According to PBE, a neutral C vacancy in TiVCN (R3m) (28-atom cell) has a mean outward NN displacement Δr around the defect of 0.146 Å and a maximum atomic displacement in the host lattice of 0.168 Å. According to PBE+D3(BJ), neutral Li_Se in ordered Li2Se0.25S0.75 (Pm-3m) (48-site supercell) has a cell spin magnetic moment of 0.999 μB and a largest local magnetic moment (spin contribution) of 0.039 μB. At the PBE level, a (010)-oriented surface of Ti2TaC3 (Immm) (6.6-Å-thick slab) shows an average nearest-neighbor distance ⟨d_NN⟩ of 2.139 Å, a slab thickness between the outermost nuclei of 4.484 Å and a minimum interatomic distance of 2.070 Å. At the PBE level, ordered W0.5Mo0.5Al5 (P312) shows a D(E) averaged from about 0.4 eV below to about 0.4 eV above E_F of 0.187 states/eV per atom. At the PET-OMat-S (machine-learned potential) level, a (10-10)-oriented surface of TaSiC2 (P63mc) (8.3-Å-thick slab) shows a surface energy per unit area of 1.4 J/m2. At the r2SCAN level, a (100)-oriented surface of ordered Si1.5Ge0.5C (I-4m2) (8.1-Å-thick slab) shows a D(E) averaged from about 0.2 eV below to about 0.2 eV above E_F of 0.182 states/eV per atom. According to LDA, Ge_Sb in ordered InP0.5Sb0.5 (P3m1) (+0.5% biaxial strain in the (0001) plane, 1/9 doping) has a D(E) averaged from about 0.4 eV below to about 0.4 eV above E_F of 0.114 states/eV per atom. At the revTPSS level, a (100)-oriented surface of AlGa2AsSb2 (Imm2) (8.6-Å-thick slab) shows an electron affinity χ of 4.2 eV. At the PBE level, PtPdTe4 (C2/m) shows a mean interatomic distance between palladium and its 6 nearest neighbouring atoms of 2.740 Å and a mean interatomic distance between platinum and its 6 nearest neighbouring atoms of 2.721 Å. At the r²SCAN+rVV10 level, a free-standing 2D crystal of 3R-WS2 (1 ML) shows an electron affinity χ of 3.8 eV. At the HSE06@PBE level, C substituting for N in a sheet of BN (25% C) shows an electron affinity χ of 4.6 eV. According to PBE, Al3Cu2 (R-3m) has a D(E) averaged from about 0.4 eV below to about 0.4 eV above E_F of 0.325 states/eV per atom. At the PBE level, a (001)-oriented surface of Fe (Fm-3m) (18.7-Å-thick slab) (remark: doubtful: it includes the strain energy of another functional's geometry) shows a surface energy per unit area of 3.4 J/m2. In the lab, Fe (α (bcc), Im-3m) shows a mean surface energy of 2.2 J/m². At the PBE level, MoNb (R-3m) shows a D(E) averaged from about 0.4 eV below to about 0.4 eV above E_F of 0.655 states/eV per atom. At the r2SCAN level, SnCd6Sb (P4/mmm) (remark: doubtful) shows an a-axis length of 5.647 Å and a lattice parameter c of 6.120 Å. At the PBEsol level, Al2TiLa3O9 (P-3m1) (remark: doubtful: it includes the strain energy of another functional's geometry) shows a formation energy per atom of -3.3 eV atom⁻¹. At the PET-OMat-S (machine-learned potential) level, a (10-10)-oriented surface of Ni2CoSi6 (P-3m1) (13.0-Å-thick slab) shows a surface energy per unit area of 1.5 J/m2. According to r2SCAN, a free-standing 2D crystal of ordered In0.5Ga0.5S0.5Se0.5 (R3m) (3L) (remark: doubtful) has an electron affinity χ of 3.9 eV. At the PBE+D3 level, the (11-20) surface of NaLaOSe (R3m) (12.0 Å film) shows an electron affinity χ of 1.8 eV. According to HSE06, a free-standing 2D crystal of TiSe2 has an electron affinity χ of 5.3 eV. At the r2SCAN level, ordered NiGe0.25Si0.75 (Pmm2) shows a calculated bandgap of 0.0 eV. According to PBE, neutral C_i in Co2Ta4N (Fd-3m) (28-atom cell, chemical potentials of the pure elements) has a formation enthalpy of -0.1 eV. At the PBE level, rhombohedral TiBaO3 shows an a-axis length of 5.749 Å, a lattice parameter c of 7.097 Å, a D_calc of 5.719 g/cm3, an average nearest-neighbor distance ⟨d_NN⟩ of 2.058 Å and a mean interatomic distance between barium and its 12 nearest neighbouring atoms of 2.885 Å. Experimentally, it has a = 5.655, c = 6.955 Å (diffraction). Experimentally, TiBaO3 (perovskite, P4mm) has a density of 6.02 g/cm³. According to PBE, ZrHf2C3 (Immm) has a volume of 13 Å³/atom.